[DFT-LDA] zinc-blende cadmium telluride, +2% equibiaxial strain in (110): V/N = 34.3 A^3/atom [experimental value: unstrained CdTe (F-43m): volume 34.01 Å³/atom (diffraction)]
[rVV10] Sn₃TiS₃Se₅ [P3m1], [11̄00] axis strained uniaxially by +1.6%: V/N = 25.0 A^3/atom
[MEAM (force field)] PdV [Pmma]: lowest optical phonon frequency at Γ (imaginary shown as negative) = 114.4 cm-1
[DFT-LDA] ordered Ta₀.₄Nb₀.₆ [Fmmm]: ΔEf = 0.00 eV/atom
[PET-OMAD-S (machine-learned potential)] GaCuSeTe [I2₁2₁2₁]: V/N = 24.1 A^3/atom
[HSE] CuSrLiClF₅ [P1]: frequency of the highest optical mode at Γ in the computed cell = 483.3 cm-1, maximum site-projected spin moment = 1.225 μ_B, enthalpy of mixing ΔH_mix from the P312 end members LiSrCuF₆ and LiSrCuCl₆ = 12.46 meV per atom
[r²SCAN] Sc2Ga3N5 [Imm2]: direction-averaged hole mass mh (harmonic mean) = 0.767 m_0
[MACE-MPA-0 (machine-learned potential)] ordered PbSe₀.₂₅Te₀.₇₅ [P4/mmm], +1.5% equibiaxial strain in (110): strain energy = 4.542 meV per atom, half-trace of the in-plane stress tensor (compression negative) = 1.368 GPa
[HSE] CuPtLa₂ [Amm2], -1.2% equibiaxial strain in (100): lowest optical phonon frequency at Γ (imaginary shown as negative) = 70.46 cm-1
[HSE] lanthanum aluminate [Imma] (remark: without LO-TO splitting): highest-frequency Γ mode without LO–TO splitting = 772 cm-1
[GGA-PBEsol] MgBeGe2As4 [I-4] (remark: doubtful): static εr = 15.3
[GGA-PBEsol] AgCsSeF₆ [P312]: V/N = 21.1 A^3/atom